* alpha-quartz SiO2, (0001) facet, 7.3 Å thick: r²SCAN surface energy γ 2.59 J/m^2; vs experiment: SiO2 (quartz, P3121): mean surface energy 0.78 J/m² (powder)
* orthorhombic ZnCl2 (space group Pna2_1), (010) facet, 7.8 Å thick: GGA-PBEsol ionization potential 7.54 eV
* trigonal AuCuSn2 (space group P-3m1): GGA-PBEsol bulk modulus B0 93 GPa
* Ru3Cu4Al3 (space group Pm), Pd substituting for Cu (next to 2 Al, 5 Cu and 5 Ru), 25% Pd: r²SCAN DOS within ~0.4 eV of EF 0.589 states/eV per atom
* monoclinic Pb4Se3Te (space group C2/m), (100) facet, 7.1 Å thick: PET-OMat-S (machine-learned potential) surface energy γ 0.53 J/m^2
* cubic AlIn3As4 (space group P-43m): PET-OMAD-S (machine-learned potential) average volume per atom 26.8 A^3/atom
* tetragonal LaCuOSe (space group P4/nmm), neutral vacant La site, 32-atom supercell, referenced to the pure elements: GGA-PBEsol formation energy 8.63 eV
* IrCoSi2 (space group P21): GGA-PBE ΔHf -0.57 eV atom⁻¹
* monoclinic TaNbRu2 (space group P2/m), (100) facet, 13.5 Å thick: GGA-PBEsol DOS within ~0.2 eV of EF 0.588 states/eV per atom
* Bi2Sb2SeSTe4, neutral vacant Te site (site 4 of 4) in a sheet, 20-atom host supercell: GGA-PBE calculated max. energy gap near EF 0.315 eV, calculated ε(lowest unoccupied) − ε(highest occupied) 0.315 eV
* rhombohedral ZrSiC2 (space group R3m): SevenNet-l3i5 (machine-learned potential) average volume per atom 13.9 A^3/atom
* triclinic AlGa3N4 (space group P1): HSE03 calculated energy band gap 3.50 eV; vs experiment: AlGa3N4 (alloy, P63mc): band gap 3.95 eV (film, 106 nm, 300 K, spectroscopic ellipsometry)
* KO3Br, (11-20) surface slab, thickness of about 12 Å, with substitution of the outermost O by S: PBE0@PBE calculated lowest direct band-gap energy E_dir 5.301 eV
* orthorhombic ZrNbP (space group Pnma), (001) facet, 16.5 Å thick: GGA-PBEsol mean distance to the closest neighbouring atom 2.572 Å, height difference between the highest and lowest nuclei in the film 14.74 Å, shortest nearest-neighbor distance 2.504 Å
* rhombohedral NaLi3Sb2Nb2O12 (space group R3): GGA-PBE average volume per atom 11.1 A^3/atom
* rhombohedral CoNiSi4 (space group R-3m), Ge dopant on a Si site (4-fold site), 1/16 substitution: PET-OMAD-S (machine-learned potential) energy of substitution 0.56 eV
* orthorhombic ScMnNi2P2 (space group Pmc2_1), (010) facet, 13.7 Å thick: r²SCAN net magnetic moment μ 0.61 μB per atom
* orthorhombic MnNiP (space group Pnma), (010) facet, 6.9 Å thick: LDA (remark: doubtful: it includes the strain energy of another functional's geometry) surface energy γ 2.29 J/m^2
* tetragonal LiBeAs (space group P4/nmm), (100) facet, 5.6 Å thick: LDA ionization potential 4.47 eV
* rhombohedral Zn2AsBr (space group R3m), (11-20) facet, 4.1 Å thick: PBEsol+D3(BJ) surface energy γ 0.48 J/m^2
* monoclinic YInSi2O7 (space group C2): MACE-MPA-0 (machine-learned potential) average volume per atom 12.9 A^3/atom
* AlN (space group F-43m), (110) surface, 6.2 Å film: GGA-PBE ionization potential 5.68 eV; vs experiment: AlN (P63mc): ionisation energy 9.5 eV (air-exposed epitaxial film, unchanged after sputter and anneal, synchrotron ARUPS)
* monoclinic Ba2SrSi6 (space group C2/m), (010) facet, 4.0 Å thick: GGA-PBEsol surface energy γ 0.77 J/m^2
* Ge2Si (space group P3m1), Sb substituting for Si (site 3 of 4), 1 in 12: GFN1-xTB (tight binding) calculated ε(lowest unoccupied) − ε(highest occupied) 0.000 eV
* rhombohedral GaAlAsSb (space group R3m): GGA-PBE stiffness matrix element C33 112.6 GPa, stiffness matrix element C44 29.57 GPa
* Al3Ga2AsSb4 (space group Cm): LAK energy of mixing ΔE_mix (reference states: Ga5AsSb4 and Al5AsSb4, both in space group Cm) 4.308 meV per atom
* CdPdO2 (space group Pmna), (110) surface, 5.3 Å film: r²SCAN calculated lowest direct band-gap energy E_dir 1.037 eV
* orthorhombic MgCdZn6O8 (space group Imm2): MACE-MPA-0 (machine-learned potential) average volume per atom 13.5 A^3/atom
* rhombohedral In2TeSe (space group R3m), 2D slab, number of layers: 2: PBE+D3(BJ) calculated lowest direct band-gap energy E_dir 0.875 eV
* trigonal WMoCSi (space group P3m1), neutral vacant W site, 36-atom supercell, referenced to the pure elements: MACE-MPA-0 (machine-learned potential) (remark: doubtful: it relaxed to a cell whose proportions differ from the given one's by over 8%) formation energy 2.70 eV
* hexagonal FeSe, (10-10) facet, 6.6 Å thick: GGA-PBE DOS within ~0.2 eV of EF 1.060 states/eV per atom, degree of spin polarisation around EF -31.13 %, max. atomic spin moment ms 2.663 Bohr magnetons
* monoclinic HfTa2Nb2C5 (space group Cm), neutral vacant C site (site 5 of 5), 30-atom supercell, referenced to the pure elements: revPBE (remark: doubtful: it includes the strain energy of another functional's geometry) formation energy 0.60 eV